First-principles data

## Hf<sub>2</sub>ScLu<sub>3</sub>C<sub>4</sub> [C2]
r2SCAN meta-GGA results
enthalpy of formation: -0.68 eV atom⁻¹

## Zn<sub>2</sub>Cu<sub>3</sub>Ta [P4/mmm]
r2SCAN meta-GGA results
atomic volume: 13.2 Å^3/atom

## Ti<sub>3</sub>La<sub>4</sub>O<sub>12</sub> [R-3], +1.5% (0001) biaxial strain
r2SCAN meta-GGA results
atomic volume: 12.6 Å^3/atom
measured: unstrained Ti3La4O12 (R-3): volume = 12.33 Å³/atom (diffraction)

## Ni<sub>2</sub>AuTa [I4/mmm], lattice fixed to that of TaRhNi<sub>2</sub>
r2SCAN meta-GGA results
electronic DOS in a window of about ±0.2 eV centered on the Fermi energy: 0.719 states/eV per atom
mean Fermi speed: 2.713 10⁵ m/s
largest atomic spin magnetic moment: 0.000 Bohr magnetons

## Pt<sub>5</sub>Fe [Cmmm]
PET-OMat-S (machine-learned potential) results
atomic volume: 15.1 Å^3/atom

## SbTe [I4/mmm]
rVV10 results
enthalpy of formation: 0.00 eV atom⁻¹

## AgRb<sub>2</sub>AsF<sub>6</sub> [Fm-3m]
r2SCAN meta-GGA results
enthalpy of formation: -2.31 eV atom⁻¹

## Al<sub>2</sub>Ag<sub>2</sub>La [I4/mmm]
PET-MAD-S 1.6 (machine-learned potential) results
remark: doubtful: it relaxed to a cell whose proportions differ from the given one's by over 8%; without LO-TO splitting
ω<sub>max</sub>(Γ): 335 cm⁻¹

## InZnBa<sub>2</sub> [Fm-3m]
r²SCAN+D4 results
enthalpy of formation: -0.33 eV atom⁻¹

## HfCa<sub>2</sub>OS<sub>3</sub> [Immm]
MS1 results
atomic volume: 21.1 Å^3/atom

## CdMg4S4Se [I-4m2]
SCAN+rVV10 results
electron effective mass m*: 0.26 m0

## Ga<sub>2</sub>CaSiP<sub>2</sub>N<sub>2</sub> [Fmm2]
OFR2 results
remark: doubtful: the cell and its end members may not have kept one structure
CaGa<sub>2</sub>SiN<sub>4</sub>–CaGa<sub>2</sub>SiP<sub>4</sub> mixing energy (I-42m endmembers as reference): 118.4 meV/atom

## Ti<sub>2</sub>S<sub>2</sub>SeTe [P3m1]
r²SCAN+rVV10 results
lowest Γ-point phonon frequency excluding acoustic modes (imaginary reported as negative): 31.80 cm⁻¹

## RuLiF<sub>6</sub> [P312]
r²SCAN+D3(BJ) results
largest atomic spin magnetic moment: 1.830 Bohr magnetons

## Zr<sub>2</sub>TaS<sub>5</sub>Se [P3m1], lattice fixed to that of TaMo<sub>2</sub>S<sub>5</sub>Se
HSE06+D3(BJ) results
calculated energy gap: 0.00 eV

## CaHfNb2B8 [Immm]
PET-OMat-S (machine-learned potential) results
atomic volume: 10.0 Å^3/atom

## Mg<sub>2</sub>SSe [R-3m], +1% equibiaxial strain in (0001), other strain components zero
r2SCAN meta-GGA results
lowest Γ-point phonon frequency excluding acoustic modes (imaginary reported as negative): 131.3 cm⁻¹

## Nb<sub>3</sub>ZrC<sub>3</sub> [R3m], pressurized to 3 GPa
r2SCAN meta-GGA results
lattice parameter along the a axis: 3.164 Å
c: 31.11 Å
D<sub>calc</sub>: 7.500 g/cm3
mean nearest-neighbour distance: 2.214 Å
shortest Zr–neighbor distance in the first coordination shell: 2.269 Å
maximum first-shell bond length around zirconium: 2.269 Å

## CdZnCuMgSe<sub>4</sub> [I-4], pressurized to 2 GPa
DFT-LDA results
electronic DOS in a window of about ±0.2 eV centered on the Fermi energy: 0.555 states/eV per atom

## CuPd<sub>3</sub>Ca<sub>2</sub> [R-3m], lattice fixed to that of Ca<sub>2</sub>Pd<sub>3</sub>Ag
DFT-LDA results
electronic DOS in a window of about ±0.2 eV centered on the Fermi energy: 0.442 states/eV per atom

## HfSc<sub>2</sub>N<sub>3</sub> [Immm]
rev-vdW-DF2 results
electronic DOS in a window of about ±0.2 eV centered on the Fermi energy: 0.177 states/eV per atom

## AlMn<sub>2</sub>Mo [Fm-3m], -1.5% (001) biaxial strain
PBEsol+SOC results
calculated energy gap: 0.00 eV

## Be<sub>3</sub>HgS<sub>2</sub>Se<sub>2</sub> [Cmm2]
r2SCAN meta-GGA results
ω<sub>max</sub>(Γ) of the simulation cell: 539.6 cm⁻¹

## V<sub>2</sub>CuTe<sub>4</sub> [C2/m]
MACE-MPA-0 (machine-learned potential) results
lowest Γ-point phonon frequency excluding acoustic modes (imaginary reported as negative): 47.57 cm⁻¹

## SrHOBr [P6<sub>3</sub>mc]
r2SCAN meta-GGA results
static dielectric constant: 6.4

## Ga<sub>7</sub>Ag [Fm-3m]
DFT-LDA results
electronic DOS in a window of about ±0.2 eV centered on the Fermi energy: 0.320 states/eV per atom

## In<sub>2</sub>Pt<sub>2</sub>Ba [I4/mmm]
AM05 results
electronic DOS in a window of about ±0.2 eV centered on the Fermi energy: 0.582 states/eV per atom

## BaZrO3 [I4/mcm], +3% shear strain between [110] and [001]
HLE17 results
calculated energy gap: 3.52 eV
measured: unstrained BaZrO3 (Pm-3m): band gap = 4.97 eV (powder, 295 K, diffuse reflectance)

## LaAu2Al [R-3m]
PET-OMat-S (machine-learned potential) results
remark: doubtful: it relaxed to a cell whose proportions differ from the given one's by over 8%
enthalpy of formation: -0.73 eV atom⁻¹

## GaIn<sub>6</sub>YN<sub>8</sub> [P3m1]
DFT (PBEsol) results
elastic stiffness constant C<sub>33</sub>: 224.9 GPa
elastic stiffness constant C<sub>44</sub>: 37.35 GPa
Poisson's ratio (Hill): 0.340
polycrystalline longitudinal sound velocity: 5.535 km/s
isotropic aggregate V<sub>S</sub>: 2.725 km/s
θ<sub>D</sub> from elastic constants: 367.3 K

## SnMg<sub>2</sub>SiN<sub>4</sub> [I-4]
PET-OMAD-S (machine-learned potential) results
elastic stiffness constant C<sub>44</sub>: 113.5 GPa
Poisson's ratio (Hill): 0.294
polycrystalline longitudinal sound velocity: 7.524 km/s
isotropic aggregate V<sub>S</sub>: 4.065 km/s
θ<sub>D</sub> from elastic constants: 586.0 K

## Na2AuBr [Fm-3m]
DFT (PBEsol) results
elastic stiffness constant C<sub>44</sub>: 5.63 GPa
Poisson's ratio (Hill): 0.316
polycrystalline longitudinal sound velocity: 2.609 km/s
isotropic aggregate V<sub>S</sub>: 1.353 km/s
θ<sub>D</sub> from elastic constants: 156.9 K